DFT results

Compound; Space group; Case; Functional; Remark; Result; expt.
ScCo2; Fd-3m; geometry: r2SCAN; RPA; from ferromagnetic hcp Co; ΔHf -0.29 eV atom⁻¹; formation enthalpy = -97.49 kJ/mol, or -0.3368 eV/atom (powder, direct synthesis calorimetry)
ThOS; P4/nmm; -; r2SCAN0; -; volume 17.7 Å^3/atom; volume = 17.62 Å³/atom (100 K, diffraction)
BiMg2VO6; Pnma; -; B3LYP; -; "a-axis length 12.498 angstrom; cell parameter along the b axis 5.485 angstrom; c-axis length 7.951 angstrom"; -
GaBr3; P21/c; -; GGA-PBEsol; -; volume 34.2 Å^3/atom; volume = 32.76 Å³/atom (diffraction)
CuFeS2; I-42d; -; r²SCAN; -; spin moment per Fe atom 3.37 Bohr magnetons; ordered moment = 3.8 μB (chalcopyrite, for Fe)
CsSnI3; Pnma; -; r2SCAN+D4; it relaxed far from the starting structure; ΔHf -1.06 eV atom⁻¹; -
LiCrGe2O6 pyroxene; -; -; GGA-PBEsol; in its own antiferromagnetic order; net magnetization 0.00 μB/atom; -
BaZnF4; Cmc21; -; r2SCANh; -; "effective isotropic shear modulus μ 28.2 GPa; polycrystalline Young's modulus E 73.5 GPa; aggregate Poisson's ratio 0.305; C11 142 GPa; C12 44.8 GPa; C13 68.6 GPa"; -
KInSe2; C2/c; structure relaxed with r2SCAN+rVV10; r2SCAN0; -; theoretical Eg (direct) 3.48 eV; KInSe2 (C2/c): band gap = 2.71 eV (film, UV/visible spectroscopy)
NH4Cl; P-43m; -; r2SCAN+rVV10; -; "effective isotropic shear modulus μ 15.8 GPa; polycrystalline Young's modulus E 40.0 GPa; aggregate Poisson's ratio 0.270; C11 50.0 GPa; C12 18.5 GPa; C13 18.5 GPa"; -
K4Ge(P2S6)2; C2/c; -; HSE06+D3; -; ΔHf -0.78 eV atom⁻¹; -
Ni3TeO6; R3; -; vdW-DF-cx; -; "a-axis length 5.092 angstrom; c-axis length 13.763 angstrom"; a = 5.109, c = 13.767 Å (292 K, diffraction)